Within HSE06, ordered SnSe0.5Te0.5 (Pmn2_1) is found to have a calculated E_gap of 0.8 eV.
Within r²SCAN, Rb2VNbO6 (Fm-3m) is found to have a calculated E_gap of 0.9 eV.
ordered YSc0.5In0.5N2 (P2/m) (-1.5% biaxial strain parallel to (010)) was studied in GW (G0W0 from PBEsol), where its calculated E_gap equals 1.5 eV.
Within GGA-PBE, HfCo2PdSi4 (Pm) (-2.25% biaxial strain parallel to (010)) is found to have a calculated E_gap of 0.0 eV.
CuAu-ordered GaAs0.5P0.5 was studied in GW (G0W0 from LDA), where its calculated E_gap equals 1.6 eV. Experiment gives GaAs0.5P0.5 (alloy, F-43m) a band gap of 2.0 eV (300 K).
Within HSE06@PBE, ordered Al0.5Ga0.5P0.5Sb0.5 (Pm) is found to have a calculated E_gap of 1.0 eV.
Within LDA, Pb3GeTe4 (Cm) (at 3 gigapascals) is found to have a calculated E_gap of 0.5 eV.
ordered Ti0.5Zr0.5O2 (P-4m2) was studied in PBE+U, where its calculated E_gap equals 2.6 eV. When Ti0.5Zr0.5O2 (alloy, Pbcn) is measured, the band gap is 3.65 eV (diffuse reflectance at room temperature).
IrWO5 (Amm2) (+0.8% biaxial strain parallel to (001)) was studied in LDA, where its calculated E_gap equals 0.0 eV.
SnS (P6_3/mmc) was studied in r²SCAN, where its calculated E_gap equals 0.0 eV. In experiments on SnS (Pnma), the band gap is 1.1 eV.
La2Ag3Cu3Al4 (Amm2) (-1.6% strain applied along the [010] axis) was studied in GGA-PBE, where its calculated E_gap equals 0.0 eV.
Within PBE+D3(BJ), ZnSnN2 (R3m) is found to have a calculated E_gap of 0.0 eV.
rutile MgF2 (P4_2/mnm) was studied in HSE06, where its calculated E_gap equals 9.3 eV. Experiment gives it a band gap of 12.4 eV (reflectance).
HfN (P6_3/mmc) (at 5 gigapascals) was studied in GGA-PBEsol, where its calculated E_gap equals 0.0 eV. When HfN (Fm-3m) at ambient pressure is measured, the band gap is 0 eV (a metal, no gap).
Zn2GaSi (Fm-3m) (at 8 GPa) was studied in r²SCAN, where its calculated E_gap equals 0.0 eV.
ordered YSc1.5AlIn0.5N4 (Pmm2) (+3.6% shear deformation between [100] and [010]) was studied in HSE06+D3(BJ)-ATM, where its calculated E_gap equals 1.7 eV.
TiMo6Al (Pm-3) (+3% [111] uniaxial strain, lateral dimensions fixed) was studied in GGA-PBE, where its calculated E_gap equals 0.0 eV.
Within GGA-PBE, ordered W0.5Mo0.5S1.5Se0.5 (P3m1) (-0.8% biaxial strain parallel to (0001)) is found to have a calculated E_gap of 0.5 eV.
Within GGA-PBEsol, ordered Ge0.5Si0.5O2 (Cm) (-2% biaxial strain parallel to (100)) is found to have a calculated E_gap of 4.0 eV.
ordered WSe1.75Te0.25 (P3m1) (-1.5% biaxial strain parallel to (0001)) was studied in GGA-PBE, where its calculated E_gap equals 0.7 eV.
Within LDA, ZnV2O6 (C2) (at 15 gigapascals) is found to have a calculated E_gap of 1.9 eV. As measured, ZnV2O6 (C2) has an optical gap of 2.09 eV (from a Tauc plot for an indirect gap, at an unstated temperature, by diffuse reflectance, on a powder).
Within r²SCAN, NbW2MoSe8 (Imm2) (+1.5% biaxial strain parallel to (010)) is found to have a calculated E_gap of 0.0 eV.
ordered Ge0.2Si0.8 (R-3m) was studied in HSEsol, where its calculated E_gap equals 1.0 eV. Experiment gives Ge0.2Si0.8 (alloy, amorphous) an optical gap of 1.62 eV (film, hydrogenated (a-Si1-xGex:H), glow discharge).
TiSiO4 (P2_1) (with the lattice vectors of GeSiO4) was studied in PBE0, where its calculated E_gap equals 6.4 eV.
ScPb2NbO6 (Amm2) (-1.5% biaxial strain in the (001) plane, other dimensions held) was studied in GGA-PBEsol, where its calculated E_gap equals 2.5 eV. As measured, unstrained ScPb2NbO6 (alloy, Pm-3m) has a band gap of 3.2 eV (optical absorption edge).
Cs3As (Fm-3m) was studied in mBJ, where its calculated E_gap equals 1.4 eV.
Within revPBE, AuGaAlP3 (P3m1) is found to have a calculated E_gap of 0.0 eV.
Within r2SCAN+rVV10, ordered Sb2Se0.5S0.5 (P-3m1) (with the lattice vectors of Bi4SeS) is found to have a calculated E_gap of 0.0 eV.
Within WC, InGa6Sb7 (R3m) (-1% uniaxial strain along [11-20]) is found to have a calculated E_gap of 0.0 eV.
Within HSE06@PBE, a nanosheet of SnBiSbSe4 is found to have a calculated E_gap of 0.8 eV.
NbCr2Si6 (C222) was studied in rev-vdW-DF2, where its calculated E_gap equals 0.0 eV.
CdCrMnO4 (C2/c) (+3.6% shear deformation between [100] and [010]) was studied in AM05, where its calculated E_gap equals 0.4 eV.